PET-OMat-S (machine-learned potential) predicts that BaCaMg [I4mm] (+2% biaxial strain in the (110) plane) has an average volume per atom of 43.0 Å^3/atom.
r2SCAN predicts that MnCoTe [F-43m] (-1.5% uniaxial strain along [111]) has an average volume per atom of 16.5 Å^3/atom.
PET-OMat-S (machine-learned potential) predicts that W2Nb [Cmmm] has an average volume per atom of 16.8 Å^3/atom.
As measured, unstrained ZnGeP2 (I-42d) has a volume of 20.05 Å³/atom (diffraction). SevenNet-0 (machine-learned potential) gives chalcopyrite ZnGeP2 [I-42d] (+1% biaxial strain in the (110) plane) an average volume per atom of 20.7 Å^3/atom.
PET-OMAD-S (machine-learned potential) predicts that Hf2TiPt9 [P-3m1] (-1.5% biaxial strain in the (0001) plane) has an average volume per atom of 15.2 Å^3/atom.
TM predicts that SiGe [P63mc] has an average volume per atom of 20.9 Å^3/atom.
PET-OMAD-S (machine-learned potential) gives Mg2In3GaO8 [R-3m] an average volume per atom of 12.2 Å^3/atom.
PBEsol predicts that Na2Ca2AsP [P-4m2] has an average volume per atom of 26.1 Å^3/atom.
Experiment gives unstrained CeO2 (Fm-3m) a volume of 13.20 Å³/atom (diffraction). r2SCAN predicts that ceria (CeO2) [Fm-3m] (+1% biaxial strain in the (001) plane) has an average volume per atom of 13.6 Å^3/atom.
PET-OMat-S (machine-learned potential) gives MgZn2SSe2 [P3m1] an average volume per atom of 19.1 Å^3/atom.
r2SCAN gives Ag2CdSnS4 [Pm] (+1.5% uniaxial strain along [100]) an average volume per atom of 24.9 Å^3/atom.
PBEsol gives ZrTiPt2Si2 [P-4m2] an average volume per atom of 17.6 Å^3/atom.
MACE-MPA-0 (machine-learned potential) gives Y2PdPtAu2Ag2 [C222] (remark: doubtful: it relaxed to a cell whose proportions differ from the given one's by over 8%) an average volume per atom of 19.5 Å^3/atom.
When K2TeS3 (P21/c) is measured, the volume is 31.75 Å³/atom (293 K, diffraction). r2SCAN gives K2TeS3 [Cc] an average volume per atom of 31.6 Å^3/atom.
PBEsol gives MnHgCl2 [C2/m] an average volume per atom of 25.5 Å^3/atom.
N12 gives KTl2TaSe4 [I-42m] an average volume per atom of 31.6 Å^3/atom.
PET-MAD-S 1.6 (machine-learned potential) predicts that LaY3PSbBi2 [Pm] has an average volume per atom of 30.1 Å^3/atom.
SOGGA gives La2PdIrIn4 [Amm2] an average volume per atom of 22.5 Å^3/atom.
r2SCAN+rVV10 gives chalcopyrite CdSnAs2 (-0.5% biaxial strain in the (100) plane) an average volume per atom of 27.9 Å^3/atom.
PBEsol gives Nb2CuCS2 [P3m1] an average volume per atom of 14.3 Å^3/atom.
PET-OMat-S (machine-learned potential) predicts that ZrTiPd [I4mm] has an average volume per atom of 18.2 Å^3/atom.
PBEsol gives HfReB2 [Amm2] an average volume per atom of 10.9 Å^3/atom.
MACE-MPA-0 (machine-learned potential) gives CaRu2S4O2 [C2] an average volume per atom of 17.1 Å^3/atom.
PET-OMat-S (machine-learned potential) predicts that CaIn2SnO6 [R3] (at 9 GPa) has an average volume per atom of 12.8 Å^3/atom.
rigid-ion Morse (force field) predicts that TiSnO4 [I-4m2] has an average volume per atom of 12.3 Å^3/atom.
PBEsol predicts that PbGe2Te3 [Cm] (+2% biaxial strain in the (001) plane) has an average volume per atom of 29.4 Å^3/atom.
PBEsol gives ScAl3N4 [Amm2] (at 5 GPa) an average volume per atom of 11.1 Å^3/atom.
Stillinger-Weber (force field) gives Cd2Hg2ZnS5 [Cm] an average volume per atom of 23.9 Å^3/atom.
r2SCAN+rVV10 predicts that Zr2SiAsTe2 [P-4m2] (+1.5% biaxial strain in the (001) plane) has an average volume per atom of 23.6 Å^3/atom.
r2SCAN+rVV10 predicts that In3GaSe2S2 [R3m] (at 1.5 GPa) has an average volume per atom of 25.4 Å^3/atom.
PBEsol0 gives Mg2Pb3S5 [R-3m] an average volume per atom of 22.2 Å^3/atom.
HSE06 gives HfZrV10 [C2/m] (-1.6% biaxial strain in the (001) plane) an average volume per atom of 14.6 Å^3/atom.